DFT results

- YAg2Pb2 (space group I4/mmm): PET-OMAD-S (machine-learned potential) G_H 9.64 GPa, E_Hill 27.55 GPa, elastic stiffness coefficient c11 69.27 GPa, elastic stiffness coefficient c12 59.23 GPa, elastic stiffness coefficient c13 58.38 GPa, elastic stiffness coefficient c33 91.21 GPa
- Fe1 Ni4 Pd2 Pt1 (space group Pmmm, No. 47): PET-OMat-S (machine-learned potential) G_H 76.57 GPa, E_Hill 200.1 GPa, Poisson's ratio (Voigt–Reuss–Hill average) 0.306, polycrystalline P-wave velocity 4.913 km s⁻¹, transverse wave speed c_T in a polycrystalline solid 2.596 km s⁻¹, Debye temperature (elastic) 369.7 K
- As4 Ga3 In3 P2 (space group P3m1, No. 156): PET-MAD-S 1.6 (machine-learned potential) G_H 33.86 GPa, E_Hill 85.90 GPa, elastic stiffness coefficient c11 108.7 GPa, elastic stiffness coefficient c12 43.46 GPa, elastic stiffness coefficient c13 28.78 GPa, elastic stiffness coefficient c33 137.6 GPa
- Mn1 Nb2 Pd9 (space group P4/mmm, No. 123): PET-OMat-S (machine-learned potential) G_H 76.48 GPa, E_Hill 199.5 GPa, elastic stiffness coefficient c11 250.3 GPa, elastic stiffness coefficient c12 133.7 GPa, elastic stiffness coefficient c13 132.1 GPa, elastic stiffness coefficient c33 232.5 GPa
- ZrHf3Si3Ge (space group Pm): PET-OMat-S (machine-learned potential) G_H 82.83 GPa, E_Hill 207.8 GPa, Poisson's ratio (Voigt–Reuss–Hill average) 0.255, polycrystalline P-wave velocity 5.216 km s⁻¹, transverse wave speed c_T in a polycrystalline solid 2.993 km s⁻¹, Debye temperature (elastic) 380.6 K
- Ba2Mg2AgAu3Zn2 (space group C2): MACE-MPA-0 (machine-learned potential) G_H 13.20 GPa, E_Hill 35.93 GPa, Poisson's ratio (Voigt–Reuss–Hill average) 0.361, polycrystalline P-wave velocity 2.792 km s⁻¹, transverse wave speed c_T in a polycrystalline solid 1.302 km s⁻¹, Debye temperature (elastic) 150.1 K
- Ba3Ag3Cd2GaGe6 (space group F222): PET-OMat-S (machine-learned potential) G_H 25.90 GPa, E_Hill 66.28 GPa, Poisson's ratio (Voigt–Reuss–Hill average) 0.280, polycrystalline P-wave velocity 3.561 km s⁻¹, transverse wave speed c_T in a polycrystalline solid 1.969 km s⁻¹, Debye temperature (elastic) 225.5 K
- wurtzite CdTe: PET-OMat-S+D3(BJ) (machine-learned potential) G_H 12.22 GPa, E_Hill 33.33 GPa, elastic stiffness coefficient c11 57.72 GPa, elastic stiffness coefficient c12 35.14 GPa, elastic stiffness coefficient c13 27.88 GPa, elastic stiffness coefficient c33 68.49 GPa; vs measured: CdTe (F-43m): shear modulus 13.9 GPa (polycrystal); CdTe (zincblende, F-43m): Young's modulus 37 GPa
- Bi2 Hf6 Zn1 (space group P-62m, No. 189): PET-MAD-S 1.6 (machine-learned potential) G_H 52.87 GPa, E_Hill 136.2 GPa, elastic stiffness coefficient c11 180.1 GPa, elastic stiffness coefficient c12 79.83 GPa, elastic stiffness coefficient c13 77.82 GPa, elastic stiffness coefficient c33 139.4 GPa
- AlB2-type MgB2 (space group P6/mmm): MACE-MPA-0 (machine-learned potential) G_H 113.1 GPa, E_Hill 274.7 GPa, elastic stiffness coefficient c11 396.0 GPa, elastic stiffness coefficient c12 90.71 GPa, elastic stiffness coefficient c13 39.49 GPa, elastic stiffness coefficient c33 326.9 GPa; vs measured: shear modulus 115.6 GPa (polycrystal, 295 K, resonant ultrasound spectroscopy), Young's modulus 273.5 GPa (ceramic, resonant ultrasound spectroscopy)
- Rh3 W1 (space group I4/mmm, No. 139): PET-MAD-S 1.6 (machine-learned potential) G_H 131.9 GPa, E_Hill 336.8 GPa, relative total energy (P63/mmc phase taken as zero) 64.57 meV atom⁻¹, Poisson's ratio (Voigt–Reuss–Hill average) 0.277, polycrystalline P-wave velocity 5.433 km s⁻¹, transverse wave speed c_T in a polycrystalline solid 3.018 km s⁻¹
- Cd2Mg2Se3Te (space group P3m1): PET-MAD-S 1.6 (machine-learned potential) G_H 15.79 GPa, E_Hill 42.38 GPa, elastic stiffness coefficient c11 67.19 GPa, elastic stiffness coefficient c12 35.48 GPa, elastic stiffness coefficient c13 31.58 GPa, elastic stiffness coefficient c33 70.96 GPa